Simulation summary

compound	space group	case	experimental value	functional	remark	highest zone-center phonon frequency [cm⁻¹]
CaLi2As2	P-3m1	-	-	PBEsol	without LO-TO splitting	388
Ba₄PBiO	I4mm	sheared by +1.5% between the [100] and [001] axes	-	r2SCAN	without LO-TO splitting	281
indium pyrosilicate	C2/m	-2% [001] uniaxial strain	unstrained In2Si2O7 (C2/m): highest zone-centre phonon = 1175 cm⁻¹ (infrared spectroscopy)	PET-MAD-S 1.6 (machine-learned potential)	without LO-TO splitting	1132
B₄PAsSb₂	Pmm2	-	-	HSE06	without LO-TO splitting	727
Pt-Hg compound Pt₃Hg₂	P3̄m1	-	-	HISS	without LO-TO splitting	166
copper cadmium indium sulfide CuCdInS₃	Cm	-	-	r2SCAN	without LO-TO splitting	331
Pt8Pd2ZnHg	I4/mmm	-	-	r2SCAN	without LO-TO splitting	206
Sc3Cu2Zn	P4/mmm	-0.5% uniaxial strain along [110]	-	PBEsol	without LO-TO splitting	237